{"compound": "potassium iron trifluoride (KFeF3)", "space_group": "#123", "system": "pressure: 1.5 GPa", "method": "DFT-PBEsol", "volume [Å³ per atom]": 13.4, "expt.": "KFeF3 (Pm-3m) at ambient pressure: volume = 13.98 Å³/atom (diffraction)"}
{"compound": "β-silicon carbide", "method": "GW (G0W0@PBE)", "computed band gap [eV]": 2.14, "expt.": "band gap = 2.2 eV (β (cubic, diamond-type))"}
{"compound": "rock salt gallium(III) nitride", "method": "optB88-vdW", "volume [Å³ per atom]": 9.9, "expt.": "GaN (P63mc): volume = 11.52 Å³/atom (diffraction)"}
{"compound": "TiTaAl2", "space_group": "#156", "method": "PET-MAD-S 1.6 (machine-learned potential)", "volume [Å³ per atom]": 16.8}
{"compound": "K2OsCl3Br3", "space_group": "#42", "method": "DFT-PBEsol", "lattice constant a [Å]": 9.779, "lattice constant b [Å]": 10.07, "lattice constant c [Å]": 10.00, "density [g/cm³]": 4.144, "mean distance to the nearest neighbour [Å]": 2.632}
{"compound": "Ga6PAs2Sb3", "space_group": "#6", "system": "under uniaxial strain of +1.5% in the [001] direction", "method": "r2SCAN+rVV10", "volume [Å³ per atom]": 25.2}
{"compound": "VTa2NbO8", "space_group": "#35", "system": "+2% biaxial strain parallel to (001), zero out-of-plane strain", "method": "DFT (LDA)", "density of states within about 0.4 eV of the Fermi level [states/eV per atom]": 0.456, "spin polarisation near the Fermi level [%]": 24.18, "largest spin moment on one atom [μB]": 2.006}
{"compound": "ScIn2GaN4", "space_group": "Cm", "system": "-0.5% biaxial strain in the (001) plane", "method": "DFT-PBEsol", "lattice constant a [Å]": 12.46, "lattice constant b [Å]": 3.411, "lattice constant c [Å]": 5.953, "density [g/cm³]": 5.929, "mean distance to the nearest neighbour [Å]": 2.033, "shortest distance from Sc to its first shell of neighbours [Å]": 2.050}